{"compound": "NaSrHfNbO₆", "space_group": "F-43m, #216", "method": "mBJ", "remark": "doubtful", "hole mass (harmonic mean over directions) [m_e]": 1.732}
{"compound": "MoCo", "space_group": "R-3m, #166", "method": "WC", "remark": "not the ground state", "density of states within about 0.2 eV of the Fermi level [states/eV per atom]": 1.266, "mean Fermi velocity [10⁵ m/s]": 4.079, "spin polarisation near the Fermi level [%]": -6.53, "largest spin moment on one atom [μB]": 0.681}
{"compound": "ordered Sn₀.₅Ge₀.₅Pb₂", "space_group": "Cm, #8", "method": "r²SCAN", "formation energy [eV per atom]": 0.2}
{"compound": "ZrW₃O₈", "space_group": "Cm, #8", "method": "PBEsol", "formation energy [eV per atom]": -2.1}
{"compound": "orthorhombic WO₃", "space_group": "Pbcn, #60", "system": "+2.4% uniaxial strain along [001]", "method": "HSE06", "volume [Å³ per atom]": 14, "experimental value": "unstrained WO3 (P21/c): volume = 13.24 Å³/atom (diffraction)"}
{"compound": "Yb₄SiSe₃", "space_group": "I4/mmm, #139", "method": "PBEsol", "density [g/cm³]": 8.467, "mean distance to the nearest neighbour [Å]": 2.859, "lattice constant a [Å]": 5.719, "lattice constant c [Å]": 11.48, "mean distance from the Yb site to its 6 nearest neighbours [Å]": 2.863}
{"compound": "Cu₂HgSiSe₂Te₂", "space_group": "C2, #5", "method": "MS-PBEl", "remark": "doubtful: it includes the strain energy of another functional's geometry", "energy relative to the Fmm2 order [meV/atom]": 19.89}
{"compound": "MgTiNi₄", "space_group": "F-43m, #216", "system": "on the lattice of MgZrNi4", "method": "r²SCAN", "mean distance to the nearest neighbour [Å]": 2.541, "mean distance from the Ti site to its 16 nearest neighbours [Å]": 2.852}